Calculated properties

Sc$_{2}$AgGa$_{2}$ (100) surface (P4/mbm), 6.7 Å thick film / HSE / computed band-gap energy: 0.00 eV
Fr$_{4}$RbBr$_{5}$ (Immm) / sX-LDA / computed band-gap energy: 4.44 eV
Sc$_{2}$InAlN$_{4}$ (110) surface (P4mm), 11.1 Å thick film / GGA-PBEsol / computed band-gap energy: 0.79 eV
MoRu$_{6}$Al$_{5}$ (001) surface (Immm), 6.3 Å thick film / LDA / computed band-gap energy: 0.00 eV
InGa$_{2}$AlO$_{6}$ (110) surface (C2/c), 13.0 Å thick film / HSE / computed band-gap energy: 3.73 eV
CuInO$_{3}$ (11-20) surface (R3m), 5.1 Å thick film / r2SCAN+D4 / computed band-gap energy: 0.38 eV
Zn$_{2}$Al$_{3}$InSi$_{2}$N$_{8}$ (C2) / SG4 / computed band-gap energy: 2.64 eV
Ti$_{6}$SnSb$_{2}$, (10-10) slab, ca. 12 Å thick, in the ordered crystal's own setting, outermost Ti sites occupied by Ta / GGA-PBEsol / computed band-gap energy: 0.00 eV
YAuAl (Pnma) / HSE / computed band-gap energy: 0.00 eV
NbPt2 (Immm), (110) surface, 11.4 Å film / HISS / computed band-gap energy: 0.00 eV
Cr$_{3}$CN (110) surface (Cmcm), 10.5 Å thick film / HISS / computed band-gap energy: 0.00 eV
NbW$_{2}$Mo (110) surface (F-43m), 4.5 Å thick film / GGA-PBEsol / computed band-gap energy: 0.00 eV
Bi2S2Se (Immm), (010) surface, 8.3 Å film / r²SCAN / computed band-gap energy: 0.90 eV
Li$_{2}$CdGeS$_{4}$ (Fmm2) / TASK / computed band-gap energy: 3.58 eV; vs experiment: Li2CdGeS4 (Pmn21): band gap = 3.15 eV
YLuO$_{3}$ (R-3) / HISS / computed band-gap energy: 6.87 eV
In$_{3}$AlAs$_{4}$ (11-20) surface (P3m1), 6.3 Å thick film / HISS / computed band-gap energy: 1.82 eV
ScPd2Cu (I4/mmm), (100) surface, 6.0 Å film / GGA-PBEsol / computed band-gap energy: 0.00 eV
Ti$_{5}$Ru$_{3}$ (110) surface (P4/mmm), 6.5 Å thick film / HSE / computed band-gap energy: 0.00 eV
BP (P63/mmc) / vdW-DF / computed band-gap energy: 0.82 eV; vs experiment: BP (F-43m): band gap = 2.0 eV (298 K)
ZrNb$_{2}$N (100) surface (P4/nmm), 8.2 Å thick film / HSE / computed band-gap energy: 0.00 eV
PbCd$_{2}$SeTe$_{2}$ (Cm) / HSE12s / computed band-gap energy: 1.90 eV
Ni$_{4}$In$_{6}$BiSb (Amm2) / optPBE-vdW / computed band-gap energy: 0.00 eV
CoPd$_{4}$Al$_{5}$ (110) surface (P4/mmm), 4.2 Å thick film / HISS / computed band-gap energy: 0.00 eV
RuCo$_{3}$ (11-20) surface (P-6m2), 3.8 Å thick film / PBEsol+SOC / computed band-gap energy: 0.00 eV